Calculated properties

formula; symmetry; case; method; remark; result; experiment
C6 Hf4 Ta1 V1; P1; -; r2SCAN meta-GGA; -; "unit cell dimension a 3.207 Å; b 6.418 Å; lattice parameter c 7.167 Å"; -
Os3 Pu5; C2/c; point defect Ti_Pu (6-fold site), site fraction 1/20; DFT (PBEsol); -; "unit cell dimension a 11.96 Å; b 10.59 Å; lattice parameter c 5.704 Å; mean dopant–neighbour distance over the 6 closest atoms 2.727 Å; ΔV/V (per-atom volumes) -0.856 %"; -
Ba3Ga4Si2; C2/m; -; r2SCAN meta-GGA; -; "unit cell dimension a 12.70 Å; b 4.305 Å; lattice parameter c 9.048 Å"; -
Cu1 Na1 S1; Cmcm; -; HSE06 hybrid DFT; -; "unit cell dimension a 3.940 Å; b 6.819 Å; lattice parameter c 8.056 Å; mass per unit volume 3.639 g/cm³; average nearest-neighbor distance 2.527 Å; mean interatomic distance between sodium and its 12 nearest neighbouring atoms 3.038 Å"; -
chalcopyrite copper aluminum sulfide; -; point defect Sb_Cu, site fraction 1/10; r2SCAN meta-GGA; -; "unit cell dimension a 5.356 Å; lattice parameter c 10.56 Å; ΔV/V (per-atom volumes) 3.157 %"; -
silver(I) disulfate (Ag2S2O7); P-1; point defect Se_O (site 4 of 7), doped with 3.57% selenium; DFT (PBEsol); -; "unit cell dimension a 6.948 Å; b 7.008 Å; lattice parameter c 7.252 Å; average nearest-neighbor distance at the doped site 2.192 Å; ΔV/V (per-atom volumes) 5.531 %"; -
rhombohedral barium titanium oxide; R3m; -; DFT (PBEsol); -; "unit cell dimension a 5.635 Å; lattice parameter c 6.925 Å"; a = 5.654, c = 6.954 Å (diffraction)
triclinic bismuth orthotantalate; -; point defect Pd_Ta (site 1 of 2), site fraction 1/4; r2SCAN meta-GGA; -; "unit cell dimension a 5.506 Å; b 7.634 Å; lattice parameter c 7.722 Å; mean dopant–neighbour distance over the 6 closest atoms 1.991 Å; ΔV/V (per-atom volumes) -2.778 %"; -
Cd1 Lu1; -; (110) slab, thickness ≈ 13 Å; DFT (PBEsol); -; "unit cell dimension a 3.609 Å; b 5.104 Å; average nearest-neighbor distance 3.110 Å; distance between the outermost atomic planes 10.21 Å"; -
Mn2Co3Ni3; P4mm; -; DFT (PBEsol); doubtful; "unit cell dimension a 3.478 Å; lattice parameter c 6.956 Å"; -
Br6 In1 Tl2 Y1; R3; -; DFT (PBEsol); -; "unit cell dimension a 7.973 Å; lattice parameter c 20.15 Å"; -
Au1 Ba1 Ni1 Sn2; P4/nmm; -; r2SCAN meta-GGA; -; "unit cell dimension a 4.745 Å; lattice parameter c 10.61 Å; mass per unit volume 8.770 g/cm³; average nearest-neighbor distance 2.834 Å; min. internuclear distance 2.585 Å"; -
TaMnIr2; P4/mmm; Fe substituting for Ir, 1 in 16; r2SCAN meta-GGA; -; "unit cell dimension a 4.049 Å; lattice parameter c 3.626 Å; mean dopant–neighbour distance over the 12 closest atoms 2.762 Å; ΔV/V (per-atom volumes) -0.322 %"; -
barium tin oxide (BaSnO3); Imma; point defect Al_Sn, site fraction 1/6; DFT (PBEsol); -; "unit cell dimension a 5.778 Å; b 8.194 Å; lattice parameter c 5.773 Å; mean dopant–neighbour distance over the 6 closest atoms 1.967 Å; ΔV/V (per-atom volumes) -2.453 %"; -
Ga2NP; Pmc21; -; HSE06 hybrid DFT; -; "unit cell dimension a 3.512 Å; b 6.101 Å; lattice parameter c 5.757 Å; mass per unit volume 4.966 g/cm³; average nearest-neighbor distance 2.071 Å; min. internuclear distance 1.973 Å"; -
HfPd5Zn; P4/mmm; -; r2SCAN meta-GGA; -; "unit cell dimension a 4.035 Å; lattice parameter c 6.895 Å"; -